With PBEsol, we obtain for BaCO3 [R32] a computed Eg (direct) of 4.237 eV.
With HSE06, we obtain for Sc2Se3 [Immm] a computed Eg (direct) of 2.187 eV. In the lab, Sc2Se3 (Fddd) shows a band gap of 2.13 eV.
With LDA, we obtain for monoclinic SiAs [C2/m] (P = 1.5 GPa) a computed electronic band gap of 0.39 eV. In the lab, SiAs (C2/m) at ambient pressure shows a band gap of 1.45 eV (powder, diffuse reflectance).
With r2SCAN+D3(BJ), we obtain for ordered TiS1.25Te0.75 [P3m1] (under uniaxial strain of +1.2% in the [11-20] direction) a mean transverse strain ε_trans of -0.293 %.
With N12, we obtain for Cr2Ru [Fd-3m] a formation energy of 0.03 eV per atom.
Calculations on Cd2Nb2S7 [C2/m] with r2SCAN yield a mh* (harmonic average over directions) of 0.758 m₀ and a max. Γ phonon freq. (computed cell) of 434.2 cm^-1.
Calculations on EuC2 [I4/mmm] ((001)-plane biaxial strain: +2%) with PBEsol yield a (001) out-of-plane strain of 0.069 %.
With HSE06, we obtain for PdAuZn [I4mm] ((001)-plane biaxial strain: +2.25%) a lowest optical-branch frequency at the BZ center (negative for an imaginary mode) of 101.7 cm^-1.
With PET-OMAD-S (machine-learned potential), we obtain for ordered CaSe0.25Te0.75 [Cmmm] a bulk modulus B0 of 40 GPa.
With DD-r2SCANH, we obtain for La2ZnPtO6 [R-3] a computed Eg (direct) of 3.884 eV.
With r2SCAN, we obtain for MoNiSi2 [P4/nmm] (remark: doubtful) a basal-plane ρe-ph at 300 K of 38.89 micro-ohm cm, an e-ph resistivity at 300 K (I ∥ c) of 33.25 micro-ohm cm, a λep of 0.093 and an electron mean free path at 300 K of 16.98 nm.
Calculations on Ba3Pd3Zn3CdSi2 [Cm] with vdW-DF-cx yield a N(E) within ~0.4 eV of EF of 0.568 states/eV per atom.
With PBEsol, we obtain for ordered Zr0.5Hf0.5Ru [P4/mmm] (using the ZrTaRu2 cell parameters) a basal-plane ρe-ph at 300 K of 6.372 micro-ohm cm, an e-ph resistivity at 300 K (I ∥ c) of 7.888 micro-ohm cm, a λep of 0.194 and an electron mean free path at 300 K of 29.34 nm.
Calculations on ZnSnSb2 [I-42d] (+2.4% biaxial strain in the (001) plane) with r2SCAN yield a lowest optical-branch frequency at the BZ center (negative for an imaginary mode) of 50.71 cm^-1.
With r2SCAN, we obtain for Ti4WCu3 [P4/mmm] (on the lattice of Ti4WZn3) a mean nearest-neighbour (NN) spacing of 2.715 Å and an average of the 14 shortest interatomic distances from the Cu site of 2.905 Å.
Calculations on MgBiS2I [C2/m] with PET-MAD-S 1.6 (machine-learned potential) yield a polycrystalline shear modulus in the Voigt-Reuss-Hill approximation of 22.60 GPa, a modulus of elasticity (Hill average) of 55.79 GPa, a max. Γ phonon freq. (computed cell) of 303.2 cm^-1, a Poisson's ratio (Voigt–Reuss–Hill average) of 0.234, a longitudinal acoustic velocity (polycrystalline average) of 3.472 km/s and a shear sound speed (polycrystalline) of 2.046 km/s.
Calculations on NiCu [Pm-3m] with EAM (force field) (remark: without LO-TO splitting) yield a highest optical phonon frequency at Γ of 236 cm^-1.
With PBEsol, we obtain for ordered Sc0.75In0.25N [I4/mmm] (P = 1.5 GPa) a computed Eg (direct) of 0.598 eV.
With PET-OMAD-S (machine-learned potential), we obtain for SrPd2As2 [I4/mmm] (remark: without LO-TO splitting) a highest optical phonon frequency at Γ of 211 cm^-1.
With r2SCAN, we obtain for V4C3O [Cmmm] a λep of 0.593 and an electron mean free path at 300 K of 3.680 nm.
With r2SCAN+D4, we obtain for Cs4Au2PAs [Amm2] a CBM effective mass of 0.42 m₀.
Calculations on Li4CuNBrCl [Imm2] with r2SCAN yield a formation energy of -1.14 eV per atom.
Calculations on PtAg8 [I4/mmm] with r2SCAN+rVV10 yield a N(E) within ~0.2 eV of EF of 0.245 states/eV per atom.
With SevenNet-l3i5+D3(BJ) (machine-learned potential), we obtain for Sb2Se2Te [R3m] (+2.4% uniaxial strain along [1-100]) a total energy per atom referenced to zero strain of 1.709 meV/atom and an axial stress under uniaxial loading (tensile positive) of 0.834 GPa.
With PBEsol, we obtain for TiMnAu4 [Cmmm] (remark: doubtful: it relaxed to a cell whose proportions differ from the given one's by over 8%) a magnetic moment of 0.74 Bohr magnetons per atom.
Calculations on RuCoPbO6 [P312] (P = 8 GPa) with PBEsol+DMFT yield a computed electronic band gap of 0.66 eV.
With r2SCAN, we obtain for Sc2MnFeAu8 [I4/mmm] (remark: without LO-TO splitting) a highest optical phonon frequency at Γ of 249 cm^-1.
With PBEsol, we obtain for Ba2Ag2SeTeF2 [P4mm] a bulk modulus B0 of 52 GPa.
With SG4, we obtain for SrCaAl2Si2O8F2 [C2] (-2.25% biaxial strain in the (010) plane) a mean electronic dielectric constant ε∞ of 2.982 and a zero-frequency electronic refractive index (directional average) of 1.727.
With PBEsol, we obtain for CuZn6 [Fm-3m] a N(E) within ~0.2 eV of EF of 0.308 states/eV per atom.
Calculations on BaAs3 [C2/m] ((001)-plane biaxial strain: +1.6%) with r2SCAN yield a N(E) within ~0.2 eV of EF of 0.042 states/eV per atom, a total energy per atom referenced to zero strain of 3.449 meV/atom and a direction-averaged in-plane stress σip (positive for tension) of 1.225 GPa.
With HSE06+D3, we obtain for AgBS2 [C2/c] a lowest optical-branch frequency at the BZ center (negative for an imaginary mode) of 46.26 cm^-1.